First-principles data

intermetallic Ti4Fe5CoGa2 [Amm2] was studied in r²SCAN (remark: doubtful: it includes the strain energy of another functional's geometry), where its energy of mixing from Ti2Fe3Ga and Ti2Co3Ga in the P63/mmc structure equals -24.95 meV/atom.
the manganese telluride (11-20) surface [P63/mmc] (8.3 Å film) was studied in DFT-LDA (remark: not the ground state), where its net magnetic moment equals 1.8 μB per atom.
zirconium triselenide [P21/m] was studied in DFT-LDA, where its computed band gap equals 0.0 eV. Experiment gives it an optical gap of 1.1 eV (for indirect transitions, at room temperature, from a Tauc plot of absorption, on a single crystal).
A neutral zinc vacancy (next to 4 Cd, 4 Pt and 4 Zn) in intermetallic LiPt3CdZn3 [P-4m2] (32-atom cell, from the pure elements) was studied in SevenNet-l3i5 (machine-learned potential), where its formation energy equals 0.5 eV.
Within GGA-PBE, a (010) slab of tungsten iridium oxide (WIrO4) [Cmmm] (13.3 Å film) is found to have a density of states within about 0.2 eV of the Fermi level of 0.340 states/eV per atom.
The (010) surface of GaAl3As4 [Cm] (4.0 Å film) was studied in HSE06@PBE, where its ionization potential equals 6.1 eV.
Zinc on the arsenic site in ordered Fe2As0.5P0.5 [P4mm] (25% Zn) was studied in GGA-PBE (remark: not the ground state), where its density of states within about 0.4 eV of the Fermi level equals 0.962 states/eV per atom, its spin polarisation near the Fermi level equals -59.12 %, its net spin moment of the cell equals 26.25 μB and its largest spin moment on one atom equals 2.166 μB.
Within SCAN, gallium phosphate [I-4] is found to have a computed band gap of 5.4 eV. As measured, GaPO4 (P3121) has a band gap of 7.1 eV.